Computed values

At the HSE06 level, Ca4Sb2N [I4/mmm] shows a computed E_g of 0.00 eV.
According to HSE12s, rhombohedral Y2BiSbO6 [R3] has a computed E_g of 4.51 eV.
Experimentally, bulk GeO2 (rutile, P42/mnm) has a band gap of 4.68 eV (10 K, optical absorption). At the HSE06 level, the (100) surface of GeO2 [Pnma] (9.7 Å film) shows a computed E_g of 4.59 eV.
According to HSE06, the (100) surface plane of tetragonal Rh3CuGa4 [I4/mmm] (d_slab = 8.0 Å) has a computed E_g of 0.00 eV.
At the PBEsol level, the (110) surface plane of tetragonal IrRh2Pt [P4/mmm] (d_slab = 5.7 Å) shows a computed E_g of 0.00 eV.
In the lab, bulk PbSnO3 (Fd-3m) shows a band gap of 2.8 eV (powder, UV-vis diffuse reflectance). At the MVS level, the (100) surface plane of monoclinic PbSnO3 [C2/m] (d_slab = 6.3 Å) shows a computed E_g of 3.45 eV.
At the HSE06 level, the (110) surface of V2CoPd [P4/mmm] (3.7 Å film) shows a computed E_g of 0.00 eV.
At the HISS level, the (11-20) surface plane of hexagonal Mn4AlC2As [P-6m2] (d_slab = 5.8 Å) shows a computed E_g of 0.00 eV.